DFT results

According to r2SCAN, MgCd4S3Te2 (space group R3m) has a density of 4.766 g/cm³, a mean distance to the nearest neighbour of 2.610 Å, a lattice constant a of 4.328 Å, a lattice constant c of 53.17 Å and a mean distance from the Cd site to its 4 nearest neighbours of 2.638 Å.
According to optB88-vdW, Bi2O2Se (space group I4/mmm) has a volume of 19.6 Å³ per atom. When it is measured, the volume is 18.49 Å³/atom (diffraction).
At the r²SCAN+D3(BJ) level, AgCu2AsTe4 (space group I-42m) (-0.8% biaxial strain in the (001) plane) shows a volume of 27.3 Å³ per atom.
At the MS1 level, Sr2MnO2Cl2 (space group I4/mmm) (-0.8% uniaxial strain along [001]) shows a net magnetic moment of 0.71 μB per atom.
According to HSE06, BaHfBi2 (space group R-3m) (-1% biaxial strain in the (0001) plane) has a density of states within about 0.2 eV of the Fermi level of 0.167 states/eV per atom, a mean Fermi velocity of 6.243 10⁵ m/s, an energy relative to the unstrained cell of 1.633 meV/atom and a mean in-plane stress, positive in tension of -0.756 GPa.
According to LDA, YZnPO (space group R-3m) (+4.5% shear strain between [1-100] and [11-20]) has an energy relative to the unstrained cell of 6.275 meV/atom and a shear stress of 2.867 GPa.
At the optB88-vdW level, Ba2CdH6 (space group Fm-3m) shows a hole mass (harmonic mean over directions) of 0.347 m_e, a shear modulus (Hill average) of 26.64 GPa, a Young's modulus (Hill average) of 65.59 GPa, an elastic constant C11 of 75.94 GPa and an elastic constant C12 of 23.02 GPa.
At the PBEsol level, Mn2Ga2Ge (space group P-3m1) shows a transverse speed of sound in a polycrystal of 2.869 km/s and an elastic Debye temperature of 391.7 K.
According to HSE06+BSE, Ca2Hf3O8 (space group C2/m) has a binding energy of the lowest direct exciton of 0.805 eV, an energy of the lowest bright exciton of 5.236 eV and a refractive index at 589 nm with excitons of 2.011.
According to PBEsol, Mg5S2Se2Te (space group R3m) has an elastic constant C13 of 33.15 GPa, an elastic constant C33 of 75.84 GPa, an elastic constant C44 of 12.05 GPa, a Poisson's ratio (Hill average) of 0.359, a longitudinal speed of sound in a polycrystal of 4.723 km/s and a transverse speed of sound in a polycrystal of 2.213 km/s.
According to HSE06, ordered Sn0.25Ge0.75S (space group P3m1) (remark: doubtful: it includes the strain energy of another functional's geometry) has a formation energy of -0.20 eV per atom.
At the PBEsol level, Y5GaN6 (space group P2/m) (remark: without LO-TO splitting) shows a highest zone-center phonon frequency of 591 cm⁻¹.